Within HSE06, the (010) surface of Ba2BiNbO6 in C2/m (9.0 Å film) is found to have a calculated band gap of 1.62 eV. Experiment gives Ba2BiNbO6 (double perovskite, R-3) a band gap of 2.8 eV (film, 300 K, UV-vis-NIR absorption).

InAuHf in No. 139 was studied in HSE12, where its calculated band gap equals 0.00 eV.

Within HSE06, ordered Cd0.6Zn0.4S0.4Te0.6 in No. 160 is found to have a calculated band gap of 0.80 eV.

GaZnNb (100) in No. 129 (9.2 Å thick) was studied in HSE06, where its calculated band gap equals 0.00 eV.